First-principles data

tetragonal WReO6 [P4/mmm], on the lattice of WMoO6 | PBE | density of states at the Fermi level: 0.165 states/eV per atom
NaLi2F3 [I4/mmm], +2% uniaxial strain along [001] | HSE06@PBE | computed band gap: 9.43 eV
ScVCd [I4mm] | PBEsol | atomic volume: 18.0 Å³/atom
RbCoPBr [Cc] | revPBE | E_f: -0.57 eV/atom
tetragonal ZrTa2N3 [I4/mmm] | PBE | atomic volume: 11.2 Å³/atom
Sr2TiSnO6 [I4/m], +1% biaxial strain in the (001) plane, other dimensions held | PBEsol | elastic strain energy: 2.511 meV/atom | average in-plane stress (tensile positive): 3.534 GPa
Mo2S2SeTe [P3m1] | PBE+D3(BJ) | E_f: -0.72 eV/atom
hexagonal CsBa2PI2 [P-6m2] | LDA | average electron effective mass: 0.38 m_e
trigonal AuCu9Ga2 [P3m1] | PBE (remark: doubtful) | electronic density of states near the Fermi level (within about 0.4 eV): 0.322 states/eV per atom
NiAs-type niobium monosulfide [P63/mmc] | PBEsol (remark: doubtful: the cell may not be fully relaxed) | atomic volume: 15.4 Å³/atom; vs measured: volume = 15.42 Å³/atom (diffraction)
tetragonal Pb2NbRuO6 [P4/mmm] | SevenNet-l3i5 (machine-learned potential) | E_f: -1.49 eV/atom
monoclinic NaLaZr2O6 [Cm] | LDA (remark: doubtful) | average electron effective mass: 0.75 m_e